Ca3Sc2Ge3O12 (Ia-3d): theory against experiment

Volume
- calculated, DFT-r2SCAN: 12.24 Å³/atom
- measured: 12.24 Å³/atom (diffraction)